Calculated properties

## HfI<sub>7</sub>TaTe in P-1, triclinic
r2SCAN+D4 results
volume: 39.5 Å³ per atom

## KTlHgF6 in P-6
DFT-r2SCAN results
volume: 13.3 Å³ per atom

## CdNb<sub>2</sub>O<sub>6</sub> in C2/m, monoclinic
r2SCAN+rVV10 results
volume: 13.2 Å³ per atom

## NdAu2In in Fm-3m, no spin
DFT-PBE results
volume: 22.8 Å³ per atom
observed: NdAu2In (Fm-3m): volume = 21.71 Å³/atom (diffraction)

## Nb<sub>5</sub>O<sub>10</sub>Rb<sub>3</sub> in Amm2, orthorhombic
DFT-r2SCAN results
volume: 14.8 Å³ per atom

## BNi in P2<sub>1</sub>3, cubic
DFT-PBE results
volume: 8.2 Å³ per atom
observed: BNi (Cmcm): volume = 8.02 Å³/atom (diffraction)

## Al<sub>2</sub>CuMn in I4/mmm, tetragonal
DFT-r2SCAN results
volume: 13.4 Å³ per atom

## LiCaSb in P-62m
DFT-r2SCAN results
volume: 25.1 Å³ per atom

## GaLiY in P-62m, hexagonal
DFT-PBE results
volume: 21.5 Å³ per atom

## CeO<sub>6</sub>Pt<sub>2</sub> in P-31m, trigonal
DFT-r2SCAN results
volume: 12.7 Å³ per atom

## Co<sub>4</sub>NiRh in P-6, hexagonal
DFT-r2SCAN results
volume: 11.3 Å³ per atom

## AlKS<sub>2</sub> in P2<sub>1</sub>2<sub>1</sub>2<sub>1</sub>, orthorhombic
DFT-r2SCAN results
volume: 25.1 Å³ per atom